DFT results

Calculations on CaFePtSi2 [I-4m2] with DFT-PBEsol yield a heat of formation of -0.78 eV/atom. With DFT-r2SCAN, we obtain for MgO$_{6}$Ta$_{2}$ [Cmmm, No. 65] (remark: doubtful) a hole effective mass (harmonic mean over directions) of 2.974 m_0. With DFT-PBEsol, we obtain for Fe$_{3}$Ni [P2/m, No. 10] (+2% uniaxial strain along [100], other dimensions held) a total magnetic moment per atom of 2.07 μB/atom. With DFT (LDA), we obtain for PbTe [P63/mmc] (started as NiAs type) a Voigt–Reuss–Hill shear modulus of 21.46 GPa, a VRH Young's modulus of 55.80 GPa, an elastic modulus C$_{11}$ of 58.35 GPa, an elastic modulus C$_{12}$ of 33.36 GPa, an elastic modulus C$_{13}$ of 40.91 GPa and an elastic modulus C$_{33}$ of 82.11 GPa. Measurements on PbTe (cubic, Fm-3m) find a shear modulus of 22 GPa (polycrystal, 293 K) and a Young's modulus of 56 GPa (polycrystal, 293 K). Calculations on PuRu$_{2}$ [P6$_{3}$/mmc, No. 194] with DFT (LDA) yield a total magnetic moment per atom of 1.38 μB/atom. With DFT-r2SCAN, we obtain for Au$_{2}$CeSn$_{2}$ [I4/mmm, No. 139] a spin polarization near the Fermi level of 73.71 %. Calculations on Mo$_{7}$Ta [P4/mmm, No. 123] (-0.8% uniaxial strain along [110]) with DFT (LDA) (remark: doubtful) yield a DOS near E$_{F}$ (about ±0.2 eV) of 0.532 states/eV per atom. With DD-r2SCANH, we obtain for C$_{2}$H$_{12}$Ga$_{2}$N$_{2}$ [P2$_{1}$/c, No. 14] (+2.25% shear strain between [001] and [010]) a calculated minimum direct energy gap of 7.866 eV. Calculations on SeTe$_{2}$ [R3m, No. 160] (at 1 GPa) with rev-vdW-DF2 yield a mean atomic volume of 29.7 Å³/atom. Calculations on Ga$_{2}$InScSe$_{6}$ [Imm2, No. 44] with MACE-MPA-0 (machine-learned potential) yield a heat of formation of -0.72 eV/atom. Calculations on PtRu$_{8}$ [I4/mmm, No. 139] with DFT-HSE06 yield a heat of formation of 0.10 eV/atom. Calculations on alpha-Li$_{3}$Sb (+3.6% biaxial strain in the (0001) plane) with DFT (LDA) yield a calculated minimum direct energy gap of 1.926 eV. Measurements on Li3Sb (Fm-3m) find a smallest direct gap of 3.1 eV (film, optical). With DFT (LDA), we obtain for Br$_{6}$MgSbTl [P312, No. 149] an electron effective mass m* of 0.99 m_0. Calculations on CoNi$_{3}$Pd$_{4}$ [R3m, No. 160] with MACE-MPA-0 (machine-learned potential) yield a Voigt–Reuss–Hill shear modulus of 71.57 GPa, a VRH Young's modulus of 189.1 GPa, an elastic modulus C$_{11}$ of 287.3 GPa, an elastic modulus C$_{12}$ of 127.6 GPa, an elastic modulus C$_{13}$ of 108.9 GPa and an elastic modulus C$_{33}$ of 317.2 GPa. With DFT-PBEsol, we obtain for MoPt$_{3}$ [Pmmm, No. 47] a B$_{0}$ of 298 GPa. Calculations on Co$_{4}$NiPt [P$\bar{6}$m2, No. 187] with HSEsol yield a total magnetic moment per atom of 1.54 μB/atom.